| Compound | Symmetry | Case | Method | Compression modulus [GPa] | expt. |
|---|---|---|---|---|---|
| CaAl2Si2-type As₂BaCd₂ | - | - | DFT (PBEsol) | 52 | - |
| TaWMoAl | F-43m | - | DFT (r2SCAN) | 223 | - |
| beta′-AgCd | - | - | DFT (PBEsol) | 100 | - |
| NbRuRhCu | P4mm | - | DFT (PBEsol) | 245 | - |
| CN₂Ti₂V | P3m1 | - | PET-OMat-S (machine-learned potential) | 266 | - |
| IIn | P6₃/mmc | cell parameters taken from LaI | DFT (PBEsol) | 30 | - |
| GaN₃ScY | P3m1 | - | PET-MAD-S 1.6 (machine-learned potential) | 187 | - |
| L21 AlHfNi₂ | - | - | DFT (PBEsol) | 175 | - |
| TiW₂ | I4/mmm | - | PET-OMAD-S (machine-learned potential) | 207 | - |
| 2H-CuO₂Y | P6₃/mmc | - | DFT (PBEsol) | 127 | - |
| Al₂GaN₄Sc | P4mm | - | DFT (PBEsol) | 231 | - |
| BaBrNSr | P2/m | - | PET-OMAD-S (machine-learned potential) | 42 | - |
| AuCu3-type Sn₃Y | - | - | DFT (PBEsol) | 65 | - |
| Pb₃Se₄Sr | Pm3̄m | - | PET-OMAD-S (machine-learned potential) | 47 | - |
| C₂SiTi | P4̄m2 | - | DFT (PBEsol) | 190 | - |
| ZrHfCN | P4/mmm | - | PET-OMat-S (machine-learned potential) | 238 | - |
| Ag₃Cu₃Sn₂ | P6̄m2 | - | MACE-MPA-0 (machine-learned potential) | 78 | - |
| rocksalt AsSc | Fm3̄m | - | DFT (PBEsol) | 93 | - |
| fluorite CdF2 | Fm-3m | on the lattice of HgF2 | r2SCAN+rVV10 | 75 | unstrained CdF2 (Fm-3m): bulk modulus = 106 GPa |
| MgO | Fm3̄m | - | DFT (PBE) | 150 | bulk modulus = 160.3 GPa (ground-state structure, not zinc-blende) |
| Ag₂ZnZr | Fm3̄m | - | DFT (PBEsol) | 125 | - |
| Cl₄K₃Na | Pm3̄m | - | DFT (PBEsol) | 20 | - |
| Cu₂HfTa | P6̄m2 | - | DFT (PBEsol) | 144 | - |
| RuCuTi2 | P4/mmm | - | DFT (r2SCAN) | 180 | - |
| HfTaNb2C4 | I-4m2 | - | PET-OMAD-S (machine-learned potential) | 273 | - |
| L21 GaNi₂Ti | - | - | DFT (PBEsol) | 186 | - |
| delta-NW | P6̄m2 | - | PET-OMAD-S (machine-learned potential) | 361 | bulk modulus = 383 GPa |
| CoSiV | F4̄3m | - | PET-OMat-S (machine-learned potential) | 190 | - |
| BCa₃N₃ | P4/mmm | -1.2% (001) biaxial strain | DFT (PBEsol) | 94 | - |
| marcasite-type FeSe₂ | - | - | PET-OMAD-S (machine-learned potential) | 127 | bulk modulus = 114.1 GPa (marcasite, single crystal, 298 K, third-order Birch-Murnaghan fit, K0' fixed at 4.6, single-crystal X-ray diffraction) |
| Nb | Im-3m | - | DFT (PBEsol) | 183 | bulk modulus = 170.2 GPa (bcc) |
| Al₂AsP | R3m | - | PET-OMAD-S (machine-learned potential) | 75 | - |